According to PBEsol, Ti4C3N (R-3m) has a ΔH_f of -1.21 eV per atom. At the PBE level, the Si(Ga) defect (site 3 of 4) in ordered GaAs0.25Sb0.75 (R3m) (6.25% Si) shows a mean density of states in a window of roughly ±0.4 eV centred on E_F of 0.105 states/eV per atom. According to PBE, the Bi(Ge) defect in PtPdGeSi (P2_1/m) (1 in 8) has a mean density of states in a window of roughly ±0.4 eV centred on E_F of 0.313 states/eV per atom. According to LAK, a neutral Te vacancy (site 7 of 9) in a sheet of Bi5SbTe9 (30-atom cell) (remark: doubtful) has an E_vac − E_CBM of 4.12 eV. According to LDA, CSi3 (Cm) has a mean density of states in a window of roughly ±0.4 eV centred on E_F of 0.182 states/eV per atom. At the PBEsol level, InGa2Al2P5 (R3m) shows a hole conductivity effective mass (directional harmonic mean) of 0.304 m₀, a G_Hill of 44.68 GPa, a polycrystalline Young's modulus (Hill) of 113.2 GPa, an elastic tensor component C11 of 147.7 GPa and an elastic tensor component C12 of 50.50 GPa. According to PBE, CaFCl (P6_3/mmc) has a V/N of 18.7 Å3/atom. As measured, CaFCl (P4/nmm) has a volume of 17.23 Å³/atom (diffraction). At the PBEsol level, ordered W0.5Mo0.5O3 (Imma) shows a V/N of 13.9 Å3/atom. At the HSE06 level, a freestanding sheet of SnGeBi4Te8 (C2/m) (2 layers) shows an ionisation energy of 5.25 eV. According to RPBE, Al2AsPO8 (I-4) has a computed largest eigenvalue gap in the neighborhood of the Fermi level of 4.879 eV and a computed energy of the lowest unoccupied state relative to the highest occupied state of 4.879 eV. At the PBE0@PBE level, a (10-10) film of CdSe (about 15 Å thick, with Te for the outermost Se) shows a computed bandgap of 1.96 eV. According to PET-OMat-S (machine-learned potential), Bi substituting for Te (site 2 of 2) in W2SSeTe2 (P3m1) (1 in 8) (remark: doubtful: it includes the strain energy of another functional's geometry) has a substitution energy of 1.17 eV. At the r2SCAN+D3(BJ) level, a freestanding sheet of Sb2OS2 (C2/m) (1 layer) (remark: doubtful) shows a hole conductivity effective mass (directional harmonic mean) of 4.776 m₀. According to PBEsol, the (11-20) surface of ZnGeN2 (R3m) (6.4 Å film) has an E_vac − E_CBM of 4.94 eV. According to PBE, a CaMnBi2(100) slab (P4/nmm) (4.5 Å film) (remark: not the ground state; doubtful) has a spin polarisation of the electronic states near the Fermi level of -42.30 %. According to LDA, rocksalt BaS (Fm-3m) has a V/N of 31.0 Å3/atom. In experiments on it, the volume is 32.58 Å³/atom (diffraction). According to PBE, a (11-20) film of ScInN2 (about 7 Å thick, with Al for the outermost Sc) has a computed lowest direct band-gap energy E_dir of 1.363 eV. According to PBE, the O(i)^0 defect in rhombohedral BaTiO3 (R3m) (35-atom cell) has a largest displacement of a host atom of 0.812 Å. At the HSE06@PBE level, an ordered CdS0.5Se0.5(11-20) slab (P3m1) (6.4 Å film) shows a computed bandgap of 2.63 eV. According to PBEsol, a (0001) film of Cu2Al3 (about 10 Å thick, with Co for the outermost Al) has a magnetic moment per atom of 0.32 μB/atom. According to PBE+D3(BJ), a Cu2Sb(001) slab (P4/nmm) (18.5 Å film) has an electron work function of 4.43 eV. At the PBE0 level, the v(Si)^0 defect in chalcopyrite MgSiN2 (32-atom cell) (remark: doubtful) shows a computed largest eigenvalue gap in the neighborhood of the Fermi level of 2.534 eV. In the lab, undoped MgSiN2 (wurtzite-type superstructure, orthorhombic, Pna21) shows a band gap of 5.6 eV (powder, X-ray absorption and emission spectroscopy). At the PBE+D3(BJ) level, the v(Si)^0 defect (site 1 of 2) in Si4C3Ge (P6_3mc) (32-atom cell, from the pure elements) (remark: doubtful: it includes the strain energy of another functional's geometry) shows an E_form of 3.76 eV. At the vdW-DF2 level, the N(O) defect in Ba2ZrTiO6 (Fm-3m) (1 in 24) shows a net spin magnetic moment per cell of 1 Bohr magnetons and a highest spin moment of any atom of 0.731 Bohr magnetons. According to PBE+D3, a rhombohedral LaAlO3(11-20) slab (8.0 Å film) has an ionisation energy of 6.21 eV. According to r2SCAN, HfZr3NbC3N2 (Imm2) has a computed bandgap of 0.00 eV. According to r2SCAN, the (11-20) surface of GaAl2Sb3 (P3m1) (8.7 Å film) has an average nearest-neighbor distance of 2.654 Å, a vertical distance between the film's topmost and bottommost nuclei of 7.139 Å and a closest atom–atom distance of 2.634 Å. At the AM05 level, BaSr2Sn3O9 (P-3m1) (remark: doubtful) shows a hole conductivity effective mass (directional harmonic mean) of 0.994 m₀. According to r2SCAN, a ZrSi2-type HfSi2(001) slab (5.5 Å film) (remark: doubtful: it includes the strain energy of another functional's geometry) has a surface energy σ of 1.73 J m-2. At the r2SCAN level, W (Im-3m) shows a mean density of states in a window of roughly ±0.4 eV centred on E_F of 0.417 states/eV per atom. At the HSE06@PBE level, a (100)-oriented film of Mg2Ge3O8 (about 10 Å thick (on the ordered crystal's own axes), with Sn for the outermost Mg) shows an ionisation energy of 6.89 eV. At the r2SCAN level, the N(i)^0 defect in FeCo2NiB4 (Amm2) (24-atom cell) shows a largest displacement of a host atom of 0.245 Å.